Computed values

Crystal	Space group	Method	Result	observed
CuIn3Sb2Te2	P-4m2	Boltzmann equation in r2SCAN	r2SCAN BTE coherent share of κ_lat at 300 K 1.16 %; average phonon linewidth-to-frequency ratio at 300 K from the Boltzmann transport equation with r2SCAN 1.34 %	-
ScAl3N4	Amm2	Boltzmann equation in r2SCAN	r2SCAN BTE coherent share of κ_lat at 300 K 0.00 %; max/min LTC anisotropy at 300 K (DFT-r2SCAN + BTE) 1.67; κ_lat along the lowest-conductivity axis (T = 300 K, BTE, r²SCAN) 70.24 W/m-K; r2SCAN average phonon linewidth-to-frequency ratio at 300 K 0.3 %; directionally averaged lattice contribution to the thermal conductivity at 300 K (DFT, r2SCAN) 86.54 W/m-K	-
beta-Al2TiO5	Cmcm	Boltzmann equation in r2SCAN	r2SCAN BTE coherent share of κ_lat at 300 K 6.75 %; κ_lat along the lowest-conductivity axis (T = 300 K, BTE, r²SCAN) 11.51 W/m-K; average phonon linewidth-to-frequency ratio at 300 K from the Boltzmann transport equation with r2SCAN 2.43 %; directionally averaged lattice contribution to the thermal conductivity at 300 K (DFT, r2SCAN) 12.39 W/m-K	thermal conductivity = 2 W/(m K) (orthorhombic, ceramic, 293 K)
Ga4O7Ra	Pnma	Boltzmann equation in r2SCAN	r2SCAN BTE coherent share of κ_lat at 300 K 27.86 %; average phonon linewidth-to-frequency ratio at 300 K from the Boltzmann transport equation with r2SCAN 2.71 %	-
Al5Sb3Te3	Pmm2	Boltzmann equation in r2SCAN+rVV10	r2SCAN BTE coherent share of κ_lat at 300 K 0.77 %; maximum-to-minimum directional phonon thermal conductivity ratio at 300 K from vdW-corrected r²SCAN 2.39; smallest principal value of the lattice thermal conductivity tensor at 300 K from r²SCAN with van der Waals interactions 5.26 W/m-K; mean phonon Γ/ω (r2SCAN+vdW, 300 K) 0.5 %; direction-averaged lattice contribution to the thermal conductivity at 300 K from Boltzmann transport theory at the r2SCAN level 8.17 W/m-K	-
MnS6Ti2	P-3m1	Boltzmann equation in r2SCAN+rVV10	r2SCAN BTE coherent share of κ_lat at 300 K 1.53 %; average phonon linewidth-to-frequency ratio at 300 K from the Boltzmann transport equation with r2SCAN 4.17 %	-
AsKSn	P6_3mc	Boltzmann equation in r2SCAN+rVV10	r2SCAN BTE coherent share of κ_lat at 300 K 2.04 %; max/min LTC anisotropy at 300 K (DFT-r2SCAN + BTE) 1.84; κ_lat along the lowest-conductivity axis (T = 300 K, BTE, r²SCAN) 2.19 W/m-K; average phonon linewidth-to-frequency ratio at 300 K from the Boltzmann transport equation with r2SCAN 1.51 %; direction-averaged lattice contribution to the thermal conductivity at 300 K from Boltzmann transport theory at the r2SCAN level 3.42 W/m-K; mean phonon thermal conductivity κph at 300 K and 20 nm grain size calculated using r2SCAN with van der Waals corrections 1.47 W/m-K	-
CaFe2O4-type strontium yttrium oxide	-	Boltzmann equation in r2SCAN	r2SCAN BTE coherent share of κ_lat at 300 K 11.00 %; max/min LTC anisotropy at 300 K (DFT-r2SCAN + BTE) 2.45; κ_lat along the lowest-conductivity axis (T = 300 K, BTE, r²SCAN) 2.93 W/m-K; r2SCAN average phonon linewidth-to-frequency ratio at 300 K 2.4 %; direction-averaged lattice contribution to the thermal conductivity at 300 K from Boltzmann transport theory at the r2SCAN level 4.41 W/m-K	thermal conductivity = 7.6 W/(m K) (polycrystal, 99% dense, 300 K, laser flash with DSC heat capacity)
CuK2NbS4	Fddd	Boltzmann equation in r2SCAN+rVV10	r2SCAN BTE coherent share of κ_lat at 300 K 19.64 %; max/min LTC anisotropy at 300 K (DFT-r2SCAN + BTE) 3.38; κ_lat along the lowest-conductivity axis (T = 300 K, BTE, r²SCAN) 0.48 W/m-K; average phonon linewidth-to-frequency ratio at 300 K from the Boltzmann transport equation with r2SCAN 5.08 %; direction-averaged lattice contribution to the thermal conductivity at 300 K from Boltzmann transport theory at the r2SCAN level 0.91 W/m-K; mean phonon thermal conductivity κph at 300 K and 20 nm grain size calculated using r2SCAN with van der Waals corrections 0.657 W/m-K	-
AsCaCu	Pnma	Boltzmann equation in r2SCAN	r2SCAN BTE coherent share of κ_lat at 300 K 36.00 %; lattice thermal conductivity anisotropy κ_max/κ_min at 300 K (r2SCAN) 1.41; smallest principal value of the lattice thermal conductivity tensor at 300 K calculated with the r²SCAN functional 0.68 W/m-K; r2SCAN average phonon linewidth-to-frequency ratio at 300 K 7.4 %; direction-averaged lattice contribution to the thermal conductivity at 300 K from Boltzmann transport theory at the r2SCAN level 0.78 W/m-K	-
orthorhombic tin monoselenide	Pnma	Boltzmann equation in r2SCAN+rVV10	r2SCAN BTE coherent share of κ_lat at 300 K 4.00 %; maximum-to-minimum directional phonon thermal conductivity ratio at 300 K from vdW-corrected r²SCAN 3.07; κ_lat along the lowest-conductivity axis (T = 300 K, BTE, r²SCAN) 0.93 W/m-K; mean phonon Γ/ω (r2SCAN+vdW, 300 K) 1.8 %; direction-averaged lattice contribution to the thermal conductivity at 300 K from Boltzmann transport theory at the r2SCAN level 1.74 W/m-K	thermal conductivity = 0.65 W/(m K) (polycrystal, 300 K, total)
B-type scandia	C2/m	Boltzmann equation in r2SCAN	r2SCAN BTE coherent share of κ_lat at 300 K 13.76 %; max/min LTC anisotropy at 300 K (DFT-r2SCAN + BTE) 1.53; smallest principal value of the lattice thermal conductivity tensor at 300 K calculated with the r²SCAN functional 5.10 W/m-K; average phonon linewidth-to-frequency ratio at 300 K from the Boltzmann transport equation with r2SCAN 3.03 %; direction-averaged lattice contribution to the thermal conductivity at 300 K from Boltzmann transport theory at the r2SCAN level 6.05 W/m-K	Sc2O3 (Ia-3): thermal conductivity = 18 W/(m K) (295 K)